Simulation summary

RuNiSi2 (P21)
functional: PBEsol
lowest optical phonon at the zone centre (negative if imaginary): 143.9 cm⁻¹

Sc₂In₃GaN₆ (Cm)
functional: PBEsol
lattice constant a: 10.12 Å
lattice constant b: 4.566 Å
lattice constant c: 6.371 Å
density: 6.977 g/cm³
mean distance to the nearest neighbour: 2.193 Å
β of the conventional cell: 107.9 °

tetragonal barium titanium oxide (P4mm)
functional: PBE
energy of formation: -3.07 eV per atom
expt.: formation enthalpy = -1659.8 kJ/mol, or -3.4405 eV/atom (298 K)

ordered Ta₀.₅Nb₀.₅MoNi₆ (Pmm2)
functional: MACE-MPA-0 (machine-learned potential)
shear modulus (Hill average): 90.48 GPa
Young's modulus (Hill average): 238.9 GPa

hexagonal rhenium diboride, at 8 GPa
functional: r2SCAN
volume: 8.9 Å³ per atom
expt.: ReB2 (P63/mmc) at ambient pressure: volume = 9.08 Å³/atom (diffraction)

CrNbVN3 (P-62c)
functional: PBEsol
remark: doubtful: it includes the strain energy of another functional's geometry
energy relative to the P-6 order: 0.392 meV/atom

YSc₄N₅ (Immm), -1% biaxial strain in the (100) plane
functional: PBE
lattice constant a: 3.263 Å
lattice constant b: 4.570 Å
lattice constant c: 16.11 Å
density: 4.683 g/cm³
mean distance to the nearest neighbour: 2.253 Å
shortest distance from Sc to its first shell of neighbours: 2.239 Å

ordered Ba₀.₅Sr₀.₅TiO₃ (Pmm2), +1.6% uniaxial strain along [001]
functional: HSE06
computed band gap: 3.55 eV
expt.: Ba0.5Sr0.5TiO3 (alloy, Pm-3m): optical gap = 3.05 eV (film, spin-coated at 5500 rpm on Si, annealed at 850 C, Tauc plot from reflectance)

ordered BiSeI₀.₅Cl₀.₅ (Pmn2₁)
functional: r2SCAN+D3(BJ)
hole mass (harmonic mean over directions): 0.816 m_e

YScGaN₃ (P3m1)
functional: GW (G₀W₀@PBE)
computed band gap: 1.53 eV

baddeleyite-type titania (P2₁/c), at 8 GPa
functional: PBEsol
volume: 9.2 Å³ per atom
expt.: TiO2 (P21/c) at ambient pressure: volume = 8.68 Å³/atom (diffraction)

Al2SeS, sheet, on the lattice of Ga2SeS
functional: CHGNet 0.3.0 (machine-learned potential)
lowest optical phonon at the zone centre (negative if imaginary): 45.58 cm⁻¹